When sodium-site lead (site 1 of 2) in monoclinic Na2Li2NpO5 (Cm) (1 out of 8) is calculated with MS1, the total spin magnetic moment of the cell is 5 μB and the maximum site-projected spin moment is 1.465 μB.

When monoclinic Pt4Pd3Ni (C2/m) is calculated with BEEF-vdW, the density of states within about 0.4 eV of the Fermi energy is 1.510 states/eV per atom, the degree of spin polarisation around EF is -21.64 % and the maximum site-projected spin moment is 0.846 μB.

When the (010) surface of K2SrCd2O4 (C2/m) (5.6 Å film) is calculated with HSE06, the calculated direct gap Eg,dir is 2.704 eV.

When a neutral vacancy on the sulfur sublattice (next to 1 Mo and 2 V) in a sheet of MoVS4 (36-atom supercell) is calculated with LDA, the work function Φ is 5.88 eV.

We ran r2SCAN on monoclinic ordered Hf0.75Ti0.25WAs2 (Cm) and found that its volumetric mass density is 11.24 g/cm3, its mean nearest-neighbour distance is 2.562 Å, its unit cell dimension a is 12.56 Å, its b lattice parameter is 6.954 Å, its unit-cell parameter c is 9.018 Å and its conventional-cell β is 134.0 °.

We ran HSE06 on oxygen-site bromine (site 4 of 5) in orthorhombic strontium pyrotantalate (Sr2Ta2O7) (Cmcm) (1 out of 28) (remark: doubtful: the cell isn't fully relaxed) and found that its calculated largest energy gap near the Fermi level is 4.315 eV and its calculated energy separation between the highest filled and lowest empty states is 0.000 eV. In experiments on undoped Sr2Ta2O7 (Cmcm), the band gap is 4.6 eV.

We ran r2SCAN on the (0 1 0) facet of monoclinic BaPd2SnSb (P21/m) (d_slab = 4.7 Å) and found that its mean nearest-neighbour distance is 2.754 Å, its slab thickness d between the centres of the outermost atoms is 2.830 Å and its shortest nearest-neighbor distance is 2.651 Å.

When nitrogen-site carbon (site 1 of 8) in trigonal ordered Sc0.25In0.25Al0.5N (P3m1) (1 out of 32) is calculated with HSE06, the calculated largest energy gap near the Fermi level is 1.264 eV and the calculated energy separation between the highest filled and lowest empty states is 0.000 eV.

We ran WC on monoclinic SbVO4 (P21/c) (remark: not the ground state; doubtful: it includes the strain energy of another functional's geometry) and found that its formation enthalpy is -1.78 eV atom⁻¹.

When the (010) surface of TaW3 (Immm) (9.0 Å film) is calculated with HISS, the work function Φ is 4.91 eV.

When S substituting for As in B4P2AsSb (P-4m2) (1 in 8) is calculated with GFN1-xTB (tight binding), the calculated largest energy gap near the Fermi level is 1.302 eV and the calculated energy separation between the highest filled and lowest empty states is 0.000 eV.

We ran HSE06 on monoclinic InGaAlSb3 (Cm) and found that its calculated largest energy gap near the Fermi level is 0.946 eV and its calculated energy separation between the highest filled and lowest empty states is 0.946 eV.

We ran PBEsol+DMFT on a neutral selenium antisite on the silicon site in tetragonal ordered Zr0.5Ti0.5SiSe (P4mm) (24-atom supercell) and found that its largest long-lived d-shell local moment in the paramagnetic state is 0.115 μB and its max. instantaneous d moment is 1.570 μB.

When Pt5B2 (C2/c) is calculated with LDA (remark: doubtful: it includes the strain energy of another functional's geometry), the formation enthalpy is -0.18 eV atom⁻¹.

When rhombohedral BaSr2Si3O9 (R3m) is calculated with SevenNet-l3i5+D3(BJ) (machine-learned potential), the transverse sound velocity vt of the polycrystalline aggregate is 4.032 km s⁻¹ and the Debye characteristic temperature from elastic data is 596.2 K.

We ran HSE06 on the (0 0 1) facet of tetragonal K2MgH4 (I4/mmm) (d_slab = 13.4 Å) and found that its calculated direct gap Eg,dir is 3.517 eV.

When a neutral vacancy on the rhodium sublattice in rhombohedral Rh3Cu5 (R-3m) (32-atom supercell) is calculated with r2SCAN+D3(BJ)-ATM, the density of states within about 0.4 eV of the Fermi energy is 0.827 states/eV per atom.

We ran PBEsol on orthorhombic Y5Ni2Sn (Fmmm) and found that its density of states within about 0.4 eV of the Fermi energy is 1.055 states/eV per atom.

We ran rev-vdW-DF2 on the (1 1 0) facet of tetragonal Mg2Rh3In (P4/mmm) (d_slab = 8.9 Å) and found that its work function Φ is 4.49 eV.

When a (100)-oriented film of rubidium copper trifluoride (RbCuF3) (around 12 angstroms thick, outermost fluorine swapped out for hydrogen) is calculated with PBEsol, the density of states within about 0.2 eV of the Fermi energy is 0.247 states/eV per atom.

When sulfur-site chlorine in hexagonal ordered InSe0.75S0.25 (P63mc) (1 out of 6) is calculated with MS0, the calculated largest energy gap near the Fermi level is 0.717 eV and the calculated energy separation between the highest filled and lowest empty states is 0.000 eV.

When hexagonal diiron silicide (Fe2Si) (P-62m) is calculated with PBEsol, the density of states within about 0.4 eV of the Fermi energy is 0.801 states/eV per atom, the degree of spin polarisation around EF is -47.14 % and the maximum site-projected spin moment is 2.153 μB.

We ran PBEsol on Sr4Zn (I4/m) and found that its volume per atom is 41.6 Å^3/atom.

We ran r2SCAN on monoclinic Ba2CaSnSe4 (P2/m) and found that its unit cell dimension a is 7.722 Å, its b lattice parameter is 4.471 Å and its unit-cell parameter c is 7.780 Å.